Calculated properties

DFT (r2SCAN) run on W3Eu2O12 (C2/c, monoclinic) finished: 5d orbital population per Eu atom (occupied states) = 1.1, occupied Eu 5d band centre relative to the VBM = -3.13 eV, 4f orbital population per Eu atom (occupied states) = 6.1, occupied Eu 4f band centre relative to the VBM = -0.86 eV, 5d orbital population per W atom (occupied states) = 3.1, occupied W 5d band centre relative to the VBM = -3.88 eV
r2SCAN+rVV10 run on ordered K1.5Li0.5CeS3 (C2/m, monoclinic) finished: electron DOS effective mass = 26 m_e, electron effective density of states (Nc) at 300 K = 3.3e+21 cm^-3, energy offset of the second conduction band from the first = 0.00 eV, hole eff. mass = 3.7 m_e, density of states effective mass of holes = 12 m_e, NV (300 K) = 1e+21 cm^-3
DFT (r2SCAN) run on Ca2Rh3AuSn4 (P-4m2) finished: Re εr at 633 nm wavelength = -5.9, ε″(633 nm) = 9.8
r2SCAN+U run on Cu2BiYSr2O7 (Ima2, orthorhombic) finished: main component Vzz of the EFG tensor at Bi = 38.6 ×10²¹ V/m², η of the EFG at Bi = 0.13, magnitude of CQ(Bi) = 394 MHz, position of the highest-frequency peak in the bismuth NQR spectrum = 65.6 MHz, main component Vzz of the EFG tensor at Cu = -10.6 ×10²¹ V/m², η of the EFG at Cu = 0.02
DFT (r2SCAN) run on SnHf4AsN2 (P-6m2, hexagonal) finished: mean Bader charge on hafnium atoms = 1.65 e, mean Bader charge on tin atoms = -1.07 e, mean Bader charge on arsenic atoms = -1.51 e, mean Bader charge on nitrogen atoms = -2.02 e
r2SCAN+rVV10 run on V2TiTe6 (C2/m, monoclinic) finished: main component Vzz of the EFG tensor at Ti = -3.30 ×10²¹ V/m², η of the EFG at Ti = 0.42, magnitude of CQ(Ti) = 19.7 MHz, position of the highest-frequency peak in the titanium NQR spectrum = 4.15 MHz, main component Vzz of the EFG tensor at V = 4.28 ×10²¹ V/m², η of the EFG at V = 0.60
DFT (r2SCAN) run on CoGa4Al (I4/mcm) finished: main component Vzz of the EFG tensor at Co = -0.59 ×10²¹ V/m², η of the EFG at Co = 0.00, magnitude of CQ(Co) = 6.01 MHz, position of the highest-frequency peak in the cobalt NQR spectrum = 1.29 MHz, main component Vzz of the EFG tensor at Ga = 5.29 ×10²¹ V/m², η of the EFG at Ga = 0.74
DFT (r2SCAN) run on AlZr2Sc (I4/mmm, tetragonal) finished: ε″ (interband, 3 eV) = 14, ε″ (interband, 5 eV) = 6.4
DFT (r2SCAN) run on Na2B29 (Imm2, orthorhombic) finished: average volume per atom = 8.0 Å³/atom [lab value: Na2B29 (Cm): volume = 8.24 Å³/atom (diffraction)]
DFT (r2SCAN) run on In2Co2La2C (C2/m, monoclinic) finished: DOS at EF = 0.65 per eV per atom
r2SCAN shifted to the HSE06 gap run on LiSb(BO3)2 (P21/c) finished: long-wavelength limit of the optical refractive index n∞ = 1.73, ε∞ = 2.99, n at 589 nm = 1.75, Δn(λ → ∞) = 0.073, Δn at 589 nm = 0.077, Abbe number = 57
hybrid DFT (HSE06) run on La3Sb2As (Immm, orthorhombic) finished: calculated band gap in the presence of spin-orbit coupling = 0.00 eV
r2SCAN+U run on VCuNa2F7 (Pnma, orthorhombic) finished: electron effective mass me* along the b direction = 2.0 m_e, electron effective mass along a = 26 m_e, conduction-band effective mass along c = 46 m_e
DFT (r2SCAN) run on Ga5Pt (I4/mcm, tetragonal) finished: bulk modulus = 99 GPa
DFT (r2SCAN) run on AlSc3Ge2 (Immm, orthorhombic) finished: formation energy from the elements = -0.80 eV atom⁻¹
DFT (r2SCAN) run on cubic ZnSe finished: 3d orbital population per Zn atom (occupied states) = 10, occupied Zn 3d band centre relative to the VBM = -6.40 eV, 4p orbital population per Se atom (occupied states) = 5.2, occupied Se 4p band centre relative to the VBM = -2.48 eV